tetragonal TiNiSi₂ (P4/mmm)
functional: SevenNet-l3i5 (machine-learned potential)
C44: 64.60 GPa
ν_VRH: 0.324

trigonal In₄TeSe₂S (P3m1)
functional: PET-OMat-S+D3(BJ) (machine-learned potential)
C44: 10.77 GPa
ν_VRH: 0.278

rhombohedral Sc₂GaAlO₆ (R3)
functional: SevenNet-0 (machine-learned potential)
C44: 76.96 GPa
ν_VRH: 0.305
polycrystalline longitudinal sound velocity: 7.988 km s⁻¹
vt (polycrystal): 4.232 km s⁻¹
Debye temperature ΘD from the average sound velocity: 642.2 K

trigonal Hf₄TiTa₅Si₆ (P3)
functional: PET-OMAD-S (machine-learned potential)
C44: 58.04 GPa

rhombohedral Ti₂Co₃Ag (R3̄m)
functional: MACE-MPA-0 (machine-learned potential)
C44: 46.46 GPa
ν_VRH: 0.349
polycrystalline longitudinal sound velocity: 5.434 km s⁻¹
vt (polycrystal): 2.617 km s⁻¹
Debye temperature ΘD from the average sound velocity: 363.5 K

rhombohedral Sn₂GePb₂ (R3m)
functional: MACE-MPA-0 (machine-learned potential)
C44: 7.18 GPa

CoPt (P63/mmc)
functional: PET-OMat-S (machine-learned potential)
C44: 77.62 GPa
ν_VRH: 0.294
polycrystalline longitudinal sound velocity: 4.598 km s⁻¹
vt (polycrystal): 2.482 km s⁻¹
Debye temperature ΘD from the average sound velocity: 345.7 K

YAl3 (Pm-3m), on the lattice of YPt3
functional: DFT (PBEsol)
C44: 99.38 GPa
ν_VRH: 0.208
polycrystalline longitudinal sound velocity: 7.734 km s⁻¹
vt (polycrystal): 4.698 km s⁻¹
Debye temperature ΘD from the average sound velocity: 604.0 K

tetragonal Cs₅SrCaP₃ (I4̄m2)
functional: PET-OMat-S+D3(BJ) (machine-learned potential)
C44: 9.47 GPa
ν_VRH: 0.277
polycrystalline longitudinal sound velocity: 3.029 km s⁻¹
vt (polycrystal): 1.682 km s⁻¹
Debye temperature ΘD from the average sound velocity: 166.5 K

TiRu2Al (Fm-3m), on the lattice of TiNi2Al
functional: r2SCAN meta-GGA
C44: 137.6 GPa
ν_VRH: 0.329
polycrystalline longitudinal sound velocity: 7.628 km s⁻¹
vt (polycrystal): 3.850 km s⁻¹
Debye temperature ΘD from the average sound velocity: 553.8 K

fcc Ir (Fm-3m)
functional: DFT (PBEsol)
C44: 279.2 GPa
experiment: C44 256 GPa (fcc, 298 K)

silver
functional: DFT (PBE)
C44: 41.59 GPa
ν_VRH: 0.363
polycrystalline longitudinal sound velocity: 3.566 km s⁻¹
vt (polycrystal): 1.655 km s⁻¹
Debye temperature ΘD from the average sound velocity: 212.5 K
experiment: C44 46.1 GPa, Poisson's ratio 0.38 (fcc), longitudinal speed of sound 3.65 km/s (isotropic), transverse speed of sound 1.59 km/s (polycrystal, 293 K), Debye temperature 215 K (fcc)